Simulation summary

1. monoclinic GeSi2O6 (C2), ε_[001] = -1.2%, uniaxial: DFT-PBEsol (remark: doubtful) mh* (harmonic average over directions) 3.247 m0
2. tetragonal NaCuO2 (P4/mmm): DFT-PBEsol E_form -0.80 eV per atom
3. μ-Ta7Fe6: DFT-PBE magnetic moment 0.55 μB per atom
4. tetragonal TaAs (I41md): r2SCAN+SOC average volume per atom 17.4 Å³ per atom
5. tetragonal Ag3CuNi2Sn2 (P-4m2), -0.8% isotropic strain within the (001) plane: BLYP (remark: doubtful: it relaxed to a cell whose proportions differ from the given one's by over 8%) average volume per atom 17.5 Å³ per atom
6. trigonal LaAlO3 (P3m1): SevenNet-l3i5+D3(BJ) (machine-learned potential) E_form -2.85 eV per atom; vs measured: LaAlO3 (perovskite, R-3c): formation enthalpy -1801.6 kJ/mol (298 K)
7. Ta2WN3 (P-6), -0.75% uniaxial strain along [0001]: PET-OMAD-S (machine-learned potential) average volume per atom 11.0 Å³ per atom
8. trigonal Hf2ZrS5Se (P3m1), +1.5% isotropic strain within the (0001) plane: r2SCAN+D3(BJ) εzz (z normal to the (0001) plane) -0.663 %
9. rocksalt NbC (Fm-3m): rSCAN average volume per atom 11.4 Å³ per atom; vs measured: volume 11.16 Å³/atom (diffraction)
10. cubic PbNbO3 (Pm-3m): DFT-r2SCAN N(E) within ~0.2 eV of EF 0.365 states/eV per atom
11. beta-SiC, ε_[110] = +3.6%, uniaxial: DFT-r2SCAN elastic strain energy 19.01 meV/atom, uniaxial normal stress (compression negative) 16.03 GPa
12. MnCu2SiO5 (P4/nmm): DFT-r2SCAN maximum site-projected spin moment 4.150 Bohr magnetons
13. rhombohedral MgRh4O8 (R3m): WC N(E) within ~0.4 eV of EF 0.603 states/eV per atom
14. tetragonal LiMg (P4/mmm), in the unit cell of LiBi: LDA (VWN) (remark: doubtful) average band velocity magnitude at EF 9.215 10⁵ m/s
15. orthorhombic Tm4Ni13C4 (Cmmm): DFT-PBE a 11.66 Å, lattice parameter b 11.93 Å, cell parameter along the c axis 3.825 Å
16. cubic BN (Fm-3m): DFT (LDA) energy difference ΔE with respect to the P63/mmc phase 1642 meV/atom